First-principles data

LaCo2As2 (I4/mmm), (101) surface, 11.4 Å film
functional: rSCAN
remark: doubtful
work function: 4.57 eV

chalcopyrite lithium gallium diselenide
functional: r2SCAN meta-GGA
lattice constant a: 5.870 Å
lattice constant c: 10.84 Å
lab value: a = 5.863, c = 10.732 Å (single crystal, 296 K, single-crystal X-ray diffraction)

Sc2AlN3 (C2/m, monoclinic)
functional: PET-OMat-S (machine-learned potential)
volume: 10.6 Å³/atom

ordered Mg0.75Zn0.25S0.75Te0.25 (Amm2, orthorhombic)
functional: MACE-MPA-0 (machine-learned potential)
shear modulus (Hill average): 15.50 GPa
Young's modulus (Hill average): 42.09 GPa
highest zone-centre vibration of the computed cell: 309.0 cm⁻¹
energy of mixing from Zn4S3Te and Mg4S3Te in the Amm2 structure: -27.09 meV/atom
Poisson's ratio (Hill average): 0.358
longitudinal speed of sound in a polycrystal: 4.822 km/s

HfSTe (P3m1, trigonal), freestanding sheet, 1 monolayer
functional: rev-vdW-DF2
remark: doubtful
ionization energy: 4.72 eV

W2MoS5Se, neutral Va_S center (site 3 of 5) in a sheet, supercell of 27 atoms
functional: r2SCAN meta-GGA
height between the outermost atoms: 3.315 Å
mean outward shift of the defect site's first shell of neighbours: -0.016 Å
largest shift of a host atom: 0.069 Å

InN (F-43m), neutral In interstitial, 32-atom cell, N-rich
functional: PBE+D3(BJ)
remark: doubtful: it includes the strain energy of another functional's geometry
defect formation energy: 6.59 eV

palladium diselenide (PdSe2) (Pa-3, cubic), (001)-oriented surface, 12.5 Å thick
functional: DFT (PBEsol)
work function: 5.00 eV
lab value: PdSe2 (puckered pentagonal layered, Pbca): work function 4.88 eV (film, 20 layers, Kelvin probe force microscopy)